wurtzite GaN
functional: GGA-PBE
calculated band gap: 1.7 eV
measured: band gap 3.44 eV (hexagonal, 298 K)

S1 Se1 Sn1, nanosheet
functional: RPBE
formation energy: -0.3 eV per atom

Br2 Mg1, nanosheet
functional: HSE
electron affinity: 2.1 eV

cubic CaZrO3 (Pm-3m)
functional: GGA-PBE
remark: doubtful
hole mass (harmonic mean over directions): 1.287 m_e

AsGa3N4 (P3m1)
functional: GW (G₀W₀@PBE)
calculated band gap: 0.4 eV

Sr2ZrO4 (I4/mmm), on the lattice of Sr2VO4
functional: GGA-PBEsol
mean distance to the nearest neighbour: 2.071 Å
mean distance from the Zr site to its 6 nearest neighbours: 1.963 Å

trigonal S (P3₁21, trigonal)
functional: SCAN
hole mass (harmonic mean over directions): 1.059 m_e

Mg5ZnO6 (Cmmm)
functional: HSE06@PBE
calculated smallest direct gap: 5.613 eV

trigonal ordered In₀.₅Al₀.₅N (P3m1, trigonal), +0.5% uniaxial strain along [0001]
functional: PBE0
calculated band gap: 2.7 eV
measured: In0.5Al0.5N (alloy, wurtzite, P63mc): optical gap 2.56 eV (film, sputtered on sapphire, degenerate n-type 10^20-10^21 cm-3, Burstein-Moss shifted)

AgAuCuIn (P3m1)
functional: PET-MAD-S 1.6 (machine-learned potential)
volume: 18 Å³ per atom

triclinic Ge1 O8 Si2 Ti1 (P1̄, triclinic)
functional: LDA+U
hole mass (harmonic mean over directions): 1.427 m_e

orthorhombic Ir1 Ni1 O8 Sr4 (Cmmm, orthorhombic)
functional: r²SCAN
net magnetic moment: 0.0 μB per atom

Al4PAs3 (P-4m2)
functional: GGA-PBEsol
lowest optical phonon at the zone centre (negative if imaginary): 81.26 cm⁻¹
mean electronic relative permittivity: 9.226
long-wavelength refractive index (mean over directions): 3.038

trigonal ordered AlP₀.₅As₀.₅ (P3m1, trigonal)
functional: GGA-PBE
hole mass (harmonic mean over directions): 0.337 m_e

SiGe (R3)
functional: HSE06@PBE
calculated smallest direct gap: 0.971 eV

monoclinic Co1 Fe3 Ni2 (C2/m, monoclinic)
functional: GGA-PBE
lattice constant a: 7.861 Å
lattice constant b: 3.603 Å
lattice constant c: 10.03 Å
density: 8.399 g/cm³
mean distance to the nearest neighbour: 2.497 Å
β of the conventional cell: 106.8 °

monoclinic Fe2 Mn1 Ni3 (C2/m, monoclinic), -3% uniaxial strain along [100]
functional: GGA-PBEsol
density of states within about 0.2 eV of the Fermi level: 1.395 states/eV per atom
spin polarisation near the Fermi level: 3.61 %
largest spin moment on one atom: 2.065 μB
energy relative to the unstrained cell: 5.821 meV/atom
uniaxial stress, positive in tension: -5.705 GPa

orthorhombic Ag2 F12 Hf1 Mo1 (Cmmm, orthorhombic), -2% uniaxial strain along [010]
functional: PBE0
remark: doubtful: the step to a band edge, which was taken from another method's bands, may not hold here
calculated smallest direct gap: 1.387 eV

monoclinic Lu1 O7 Si2 Y1 (C2, monoclinic)
functional: LAK
remark: doubtful: it includes the strain energy of another functional's geometry
formation energy: -3.6 eV per atom

rhombohedral As1 Li2 O6 Ta1 (R3, rhombohedral)
functional: MACE-MPA-0+D3(BJ) (machine-learned potential)
elastic constant C44: 28.67 GPa
Poisson's ratio (Hill average): 0.264
longitudinal speed of sound in a polycrystal: 5.177 km/s
transverse speed of sound in a polycrystal: 2.933 km/s
elastic Debye temperature: 445.3 K

TlBiCr2O6 (Pmm2)
functional: HSE
largest spin moment on one atom: 2.112 μB

tetragonal Hf1 O6 Sn1 Sr2 (I4/m, tetragonal)
functional: MACE-MPA-0 (machine-learned potential)
lowest optical phonon at the zone centre (negative if imaginary): -75.17 cm⁻¹

InGaAl4N6 (Cm), -0.8% biaxial strain in the (100) plane
functional: GGA-PBEsol
volume: 11 Å³ per atom

cubic Bi1 Cs2 I6 Tl1 (Fm3̄m, cubic)
functional: SevenNet-l3i5 (machine-learned potential)
formation energy: -1.1 eV per atom

Mo2IrCo (P3m1), +1% biaxial strain in the (0001) plane
functional: GGA-PBEsol
density of states within about 0.2 eV of the Fermi level: 1.002 states/eV per atom
mean Fermi velocity: 3.385 10⁵ m/s
spin polarisation near the Fermi level: -18.74 %
largest spin moment on one atom: 0.728 μB
energy relative to the unstrained cell: 4.552 meV/atom
mean in-plane stress, positive in tension: 5.321 GPa

NbMnC (Pnc2), +1.2% uniaxial strain along [001]
functional: GGA-PBEsol
net magnetic moment: 0.5 μB per atom

rhombohedral F6 Pb1 Si1 (R3̄, rhombohedral), +1% biaxial strain in the (10-10) plane
functional: LDA
volume: 13 Å³ per atom

CO2 (C2221)
functional: GGA-PBEsol
volume: 8 Å³ per atom
measured: CO2 (Pa-3): volume 14.82 Å³/atom (150 K, diffraction)

trigonal Cu2 O4 Sn1 Zn1 (P3̄m1, trigonal), +2.25% biaxial strain in the (0001) plane
functional: rigid-ion Morse (force field)
energy relative to the unstrained cell: 8.881 meV/atom
mean in-plane stress, positive in tension: 4.569 GPa

hexagonal Na2 O4 Ta1 Zn1 (P6̄m2, hexagonal)
functional: PW91
density of states within about 0.2 eV of the Fermi level: 0.131 states/eV per atom

PbSi3C2Ge2 (Pm)
functional: r²SCAN
density of states within about 0.2 eV of the Fermi level: 0.273 states/eV per atom

trigonal Ba2 O9 Sr1 Ti3 (P3m1, trigonal), +2% uniaxial strain along [1-100]
functional: rigid-ion Morse (force field)
remark: doubtful
energy relative to the unstrained cell: 3.468 meV/atom
uniaxial stress, positive in tension: 4.417 GPa